crystal & symmetry & system & method & remark & result & experimental value \\
\hline
YInZnS$_3$ & Cmcm, No. 63 & Cd-on-Zn substitution, 1/6 substitution & r2SCAN meta-GGA & - & length of lattice vector a 3.972 Å; unit-cell edge length b 14.06 Å; unit-cell parameter c 10.59 Å; ⟨d$_{NN}$⟩ (dopant site, 4-fold coordination) 2.540 Å; per-atom volume change ΔV/V$_0$ 0.556 % & - \\
ordered Hg$_{0.25}$Zn$_{0.75}$Te & Pmn2$_1$, No. 31 & - & r2SCAN meta-GGA & - & length of lattice vector a 8.776 Å; unit-cell edge length b 7.598 Å; unit-cell parameter c 7.229 Å & - \\
WCo4Al & P-3m1 & Mn substituting for Co (site 2 of 3), 1 in 24 & GGA-PBEsol & doubtful & length of lattice vector a 4.627 Å; unit-cell parameter c 7.458 Å; ⟨d$_{NN}$⟩ (dopant site, 6-fold coordination) 2.287 Å; per-atom volume change ΔV/V$_0$ 0.169 % & - \\
Ta$_3$Ru & P4/mmm, No. 123 & Fe-on-Ru substitution, 1/8 substitution & GGA-PBEsol & - & length of lattice vector a 3.180 Å; unit-cell parameter c 6.484 Å; ⟨d$_{NN}$⟩ (dopant site, 8-fold coordination) 2.720 Å; per-atom volume change ΔV/V$_0$ -0.479 % & - \\
AuSiAs & P1, No. 1 & P-on-Si substitution (site 2 of 2), 1/12 substitution & r2SCAN meta-GGA & - & length of lattice vector a 4.806 Å; unit-cell edge length b 4.836 Å; unit-cell parameter c 6.237 Å; ⟨d$_{NN}$⟩ (dopant site, 4-fold coordination) 2.376 Å; per-atom volume change ΔV/V$_0$ -0.214 % & - \\
GeS2 & I-42d & Al substituting for Ge, 25% Al & r2SCAN meta-GGA & - & length of lattice vector a 5.497 Å; unit-cell parameter c 9.340 Å; ⟨d$_{NN}$⟩ (dopant site, 4-fold coordination) 2.256 Å; per-atom volume change ΔV/V$_0$ -2.938 % & - \\
CaSnF6 & Fm-3m & - & HSE06 hybrid DFT & - & length of lattice vector a 8.463 Å; volumetric mass density 2.989 g/cm³; ⟨d$_{NN}$⟩ 2.007 Å; smallest interatomic separation 1.971 Å & - \\
CdHgSTe & Cm & Ga substituting for Cd, under +1.5% of biaxial strain in the (11-20) plane (on the ordered crystal's own axes), 12.5% Ga & GGA-PBEsol & - & length of lattice vector a 7.673 Å; unit-cell edge length b 4.291 Å; unit-cell parameter c 7.280 Å; ⟨d$_{NN}$⟩ (dopant site, 4-fold coordination) 2.495 Å; per-atom volume change ΔV/V$_0$ -0.097 % & - \\
Y2Ir4CoSi3 & P-4m2 & Ag substituting for Ir (site 1 of 3), 1 in 16 & r2SCAN meta-GGA & - & length of lattice vector a 4.085 Å; unit-cell parameter c 9.971 Å; ⟨d$_{NN}$⟩ (dopant site, 4-fold coordination) 2.543 Å; per-atom volume change ΔV/V$_0$ 0.664 % & - \\
Ca$_4$NAsTe & Cmcm, No. 63 & - & r2SCAN meta-GGA & - & length of lattice vector a 6.664 Å; unit-cell edge length b 15.52 Å; unit-cell parameter c 6.671 Å & - \\
Ti$_3$CrN$_4$ & Pmmm, No. 47 & Mn-on-Ti substitution (site 2 of 2), 1/12 substitution & r2SCAN meta-GGA & - & length of lattice vector a 2.991 Å; unit-cell edge length b 4.210 Å; unit-cell parameter c 5.950 Å; ⟨d$_{NN}$⟩ (dopant site, 6-fold coordination) 2.153 Å; per-atom volume change ΔV/V$_0$ 0.248 % & - \\
AgGa3As2Se2 & P-4m2 & Ca substituting for Ag, 1 in 4 & r2SCAN meta-GGA & - & length of lattice vector a 4.031 Å; unit-cell parameter c 12.07 Å; ⟨d$_{NN}$⟩ (dopant site, 4-fold coordination) 2.806 Å; per-atom volume change ΔV/V$_0$ 2.801 % & - \\
pyrochlore lanthanum zirconate & - & Se-on-O substitution (next to 4 La), 1/28 substitution & r2SCAN meta-GGA & - & length of lattice vector a 11.00 Å; ⟨d$_{NN}$⟩ (dopant site, 4-fold coordination) 2.711 Å; per-atom volume change ΔV/V$_0$ 5.351 % & - \\
Cu2ZnGeS2Te2 & Fmm2 & - & r2SCAN meta-GGA & - & length of lattice vector a 7.925 Å; unit-cell edge length b 8.092 Å; unit-cell parameter c 11.30 Å & - \\
ordered Ga$_{0.25}$Al$_{0.75}$Sb & Amm2, No. 38 & Te-on-Sb substitution (next to 4 Al), 1/16 substitution & r2SCAN meta-GGA & - & length of lattice vector a 4.383 Å; unit-cell edge length b 8.736 Å; unit-cell parameter c 12.32 Å; ⟨d$_{NN}$⟩ (dopant site, 4-fold coordination) 2.769 Å; per-atom volume change ΔV/V$_0$ 0.305 % & - \\
Hg$_2$Mg$_3$STe$_4$ & Cm, No. 8 & - & r2SCAN meta-GGA & - & length of lattice vector a 7.814 Å; unit-cell edge length b 4.528 Å; unit-cell parameter c 18.46 Å; volumetric mass density 5.220 g/cm³; ⟨d$_{NN}$⟩ 2.705 Å; average distance from Te to its 4 nearest neighbors 2.795 Å & - \\
LaGe & Cmcm & - & r2SCAN meta-GGA & - & length of lattice vector a 4.586 Å; unit-cell edge length b 13.86 Å; unit-cell parameter c 6.778 Å; volumetric mass density 6.524 g/cm³; ⟨d$_{NN}$⟩ 2.900 Å; smallest interatomic separation 2.625 Å & a = 4.559, b = 13.766, c = 6.745 Å (diffraction, on the paper's own axes) \\
Al$_3$NPAs & P1, No. 1 & C-on-P substitution (site 2 of 2), 1/8 substitution & r2SCAN meta-GGA & - & length of lattice vector a 3.565 Å; unit-cell edge length b 5.914 Å; unit-cell parameter c 9.738 Å; ⟨d$_{NN}$⟩ (dopant site, 4-fold coordination) 1.980 Å; per-atom volume change ΔV/V$_0$ -2.714 % & - \\
disilver trioxide & Fdd2, No. 43 & Pd-on-Ag substitution, 1/12 substitution & r2SCAN meta-GGA & - & length of lattice vector a 10.51 Å; unit-cell edge length b 12.99 Å; unit-cell parameter c 3.622 Å; ⟨d$_{NN}$⟩ (dopant site, 4-fold coordination) 1.992 Å; per-atom volume change ΔV/V$_0$ -1.169 % & - \\
Pd$_3$Ni$_7$ & P-6m2, No. 187 & - & GGA-PBEsol & - & length of lattice vector a 2.578 Å; unit-cell parameter c 20.63 Å & - \\
Zr$_3$Rh$_2$PdAl$_3$ & P31m, No. 157 & Mn-on-Rh substitution, 1/6 substitution & r2SCAN meta-GGA & - & length of lattice vector a 7.207 Å; unit-cell parameter c 3.433 Å; ⟨d$_{NN}$⟩ (dopant site, 9-fold coordination) 2.699 Å; per-atom volume change ΔV/V$_0$ -0.853 % & - \\
Ba$_3$Au$_2$In$_7$ & R-3m, No. 166 & - & r2SCAN meta-GGA & - & length of lattice vector a 6.339 Å; unit-cell parameter c 29.32 Å & - \\
yttrium fluoroselenide & P-6m2, No. 187 & As-on-Se substitution, As doping level: 12.5% & r2SCAN meta-GGA & - & length of lattice vector a 3.963 Å; unit-cell parameter c 4.049 Å; ⟨d$_{NN}$⟩ (dopant site, 12-fold coordination) 3.070 Å; per-atom volume change ΔV/V$_0$ 0.488 % & - \\
A15 Ti$_3$Ir & Pm-3n, No. 223 & Zr-on-Ir substitution, 1/8 substitution & r2SCAN meta-GGA & - & length of lattice vector a 5.035 Å; ⟨d$_{NN}$⟩ (dopant site, 12-fold coordination) 2.938 Å; per-atom volume change ΔV/V$_0$ 2.356 % & - \\
NbVAl$_2$ & P4/mmm, No. 123 & Cr-on-vanadium substitution, Cr doping level: 25% & r2SCAN meta-GGA & - & length of lattice vector a 3.901 Å; unit-cell parameter c 4.094 Å; ⟨d$_{NN}$⟩ (dopant site, 12-fold coordination) 2.815 Å; per-atom volume change ΔV/V$_0$ 1.153 % & - \\
SrMgGaGe$_2$ & I-4m2, No. 119 & - & r2SCAN meta-GGA & - & length of lattice vector a 4.326 Å; unit-cell parameter c 11.96 Å & - \\
Ru$_2$NiCu & P2/m, No. 10 & Pd-on-Ni substitution, 1/8 substitution & GGA-PBEsol & - & length of lattice vector a 4.494 Å; unit-cell edge length b 2.599 Å; unit-cell parameter c 4.516 Å; ⟨d$_{NN}$⟩ (dopant site, 12-fold coordination) 2.641 Å; per-atom volume change ΔV/V$_0$ 0.997 % & - \\
In$_2$Al$_2$NAs$_3$ & Amm2, No. 38 & Cd-on-In substitution (next to 2 As and 2 N), Cd doping level: 12.5% & r2SCAN meta-GGA & - & length of lattice vector a 3.987 Å; unit-cell edge length b 7.812 Å; unit-cell parameter c 11.16 Å; ⟨d$_{NN}$⟩ (dopant site, 4-fold coordination) 2.599 Å; per-atom volume change ΔV/V$_0$ -0.151 % & - \\
beta-niobium subcarbide & - & Na-on-Nb substitution, 1/18 substitution & r2SCAN meta-GGA & - & length of lattice vector a 5.439 Å; unit-cell parameter c 4.972 Å; ⟨d$_{NN}$⟩ (dopant site, 3-fold coordination) 2.324 Å; per-atom volume change ΔV/V$_0$ 0.840 % & - \\
Hf$_2$Zr$_3$Sb$_3$ & P6$_3$/mcm, No. 193 & Nb-on-Hf substitution, 1/8 substitution & r2SCAN meta-GGA & - & length of lattice vector a 8.437 Å; unit-cell parameter c 5.727 Å; ⟨d$_{NN}$⟩ (dopant site, 8-fold coordination) 2.929 Å; per-atom volume change ΔV/V$_0$ -0.591 % & - \\
NiBiO$_4$ & I4$_1$md, No. 109 & - & r2SCAN meta-GGA & - & length of lattice vector a 6.733 Å; unit-cell parameter c 6.156 Å; volumetric mass density 7.895 g/cm³; ⟨d$_{NN}$⟩ 1.929 Å; smallest interatomic separation 1.893 Å & - \\
body-centered cubic molybdenum & - & substitutional Sc dopant, 1/32 substitution & r2SCAN meta-GGA & - & length of lattice vector a 3.157 Å; ⟨d$_{NN}$⟩ (dopant site, 8-fold coordination) 2.789 Å; per-atom volume change ΔV/V$_0$ 0.579 % & - \\